First-principles data

## Cd2Pb4Se3Te3 (No. 8)
HSE06 results
mean atomic volume: 29.7 Å³ per atom

## RuNaO3 (No. 167)
SevenNet-l3i5 (machine-learned potential) results
remark: not the ground state
mean atomic volume: 11.2 Å³ per atom

## GaAl3SbPAs2 (Imm2), Imm2 order with 100% unlike pairs
r2SCAN results
mean atomic volume: 23.7 Å³ per atom

## Na4KBr5 (No. 71)
mBEEF results
mean atomic volume: 28.3 Å³ per atom

## Pt3W2 (No. 139)
optB88-vdW results
mean atomic volume: 15.7 Å³ per atom

## SnIrMn2Sc3Ge2 (No. 38)
PBEsol results
mean atomic volume: 17.0 Å³ per atom

## Co4TaSi5 (No. 123)
PET-OMat-S (machine-learned potential) results
mean atomic volume: 11.7 Å³ per atom

## CdAuCaGe2 (No. 119)
PBEsol results
mean atomic volume: 20.8 Å³ per atom

## WV2C (Cmcm)
PBEsol results
mean atomic volume: 11.1 Å³ per atom

## Hg2ZnSTe2 (I-4m2)
PBEsol results
mean atomic volume: 29.2 Å³ per atom

## AgCo (No. 166), at 8 gigapascals
MACE-MPA-0 (machine-learned potential) results
mean atomic volume: 13.9 Å³ per atom

## HfCs2F4Cl2 (No. 12)
PET-MAD-S 1.6 (machine-learned potential) results
mean atomic volume: 24.8 Å³ per atom

## In4RhLaSi2 (No. 123)
r²SCAN+SOC results
mean atomic volume: 22.2 Å³ per atom

## rhombohedral Lu6MoO12 (R-3)
PET-OMAD-S (machine-learned potential) results
mean atomic volume: 12.8 Å³ per atom

## Ag2AlGaO4 (C2/m)
MACE-MPA-0 (machine-learned potential) results
mean atomic volume: 12.0 Å³ per atom

## NbAs2 (No. 12)
LDA results
mean atomic volume: 17.5 Å³ per atom
experimental value: volume = 18.01 Å³/atom (295 K, diffraction)

## Mg2AgO6I (R3), R3 order with 25% unlike pairs
r2SCAN results
mean atomic volume: 11.2 Å³ per atom

## SnCdSTe (No. 8), at 4.5 gigapascals
PBEsol results
mean atomic volume: 23.4 Å³ per atom

## Nb2Co2GeTi (No. 26)
MACE-MPA-0 (machine-learned potential) results
mean atomic volume: 14.6 Å³ per atom

## Zn2Cd2Se3Te (No. 5)
PET-MAD-S 1.6 (machine-learned potential) results
mean atomic volume: 27.0 Å³ per atom

## RuSc2Mg (No. 123)
vdW-DF3-opt2 results
mean atomic volume: 19.8 Å³ per atom

## Al2GaMg2 (No. 10)
LDA results
mean atomic volume: 18.0 Å³ per atom

## Ga2TiZr5C2 (No. 38)
HSE06 results
mean atomic volume: 17.1 Å³ per atom

## CSe2 (No. 136), at 6 gigapascals
LDA results
mean atomic volume: 20.6 Å³ per atom

## SbTeSe4 (C2/c)
rev-vdW-DF2 results
mean atomic volume: 26.8 Å³ per atom

## ZrLiCsF6 (No. 149), biaxially strained by +3% in the (0001) plane
PET-MAD-S 1.6 (machine-learned potential) results
mean atomic volume: 19.1 Å³ per atom

## Ta (No. 227)
spline MEAM (force field) results
mean atomic volume: 19.0 Å³ per atom
experimental value: Ta (P-421m): volume = 18.44 Å³/atom (295 K, diffraction)

## PtHfSr2O6 (No. 225), at 5 gigapascals
MACE-MPA-0 (machine-learned potential) results
mean atomic volume: 13.0 Å³ per atom

## SnFe3 (No. 194), biaxially strained by -0.5% in the (10-10) plane
r2SCAN results
mean atomic volume: 14.1 Å³ per atom
experimental value: unstrained SnFe3 (P63/mmc): volume = 13.98 Å³/atom (diffraction)

## Zr3GeN (No. 63)
vdW-DF2 results
mean atomic volume: 18.0 Å³ per atom

## TaTiBa2O6 (No. 225), at 4.5 gigapascals
WC results
mean atomic volume: 12.9 Å³ per atom

## SnSTe (No. 8)
r²SCAN+rVV10 results
mean atomic volume: 29.5 Å³ per atom